Nb2N (P-3m1) by r2SCAN => mean atomic volume 13.7 Å3/atom
YbMg2As2 (P-3m1) by r2SCAN => mean atomic volume 22.8 Å3/atom
Ni2SnSb3As2 (No. 2) by r2SCAN => mean atomic volume 21.9 Å3/atom
SrC2 (No. 205) by PBE => mean atomic volume 19.7 Å3/atom [observed: SrC2 (I4/mmm): volume 19.09 Å³/atom (diffraction)]